formula & space group & system & expt. & functional & volume [Å³ per atom] \\
\hline
ordered Ga$_{2.5}$Al$_{0.5}$N$_2$P & P3m1 & (0001)-plane biaxial strain: -4.5% & - & PET-MAD-S 1.6 (machine-learned potential) & 13 \\
NaIO$_2$F$_2$ & Cmcm & - & volume = 15.43 Å³/atom (293 K, diffraction) & PET-MAD-S 1.6 (machine-learned potential) & 15 \\
Sr3HfF10 & Pmmm & - & - & SevenNet-0 (machine-learned potential) & 14 \\
ordered BaZr$_{0.5}$Ti$_{0.5}$O$_3$ & Fm$\bar{3}$m & uniaxial strain ∥ [111]: -0.5% & - & r2SCAN & 14 \\
SrPdO2 & P4/mmm & - & - & PBEsol & 14 \\
TiNb$_2$CN$_2$ & I4mm & uniaxial strain ∥ [001]: +0.8% & - & PET-OMat-S (machine-learned potential) & 11 \\
MoSeTe & P6$_3$mc & (0001)-plane biaxial strain: -0.5% & - & PET-OMat-S+D3(BJ) (machine-learned potential) & 22 \\
HfTi5N6 & C2/m & - & - & GFN1-xTB (tight binding) & 9 \\
MnZnAsF & P3m1 & under 6 GPa & - & r2SCAN & 18 \\
GaAlO$_3$ & R32 & - & - & PBEsol & 9 \\
Co$_2$PtCu$_4$ & R3m & (0001)-plane biaxial strain: -2.4% & - & MACE-MPA-0 (machine-learned potential) & 12 \\
LuOs$_3$B$_2$ & P6/mmm & (10$\bar{1}$0)-plane biaxial strain: +1.6% & unstrained LuOs3B2 (P6/mmm): volume = 13.16 Å³/atom (diffraction) & PET-MAD-S 1.6 (machine-learned potential) & 13 \\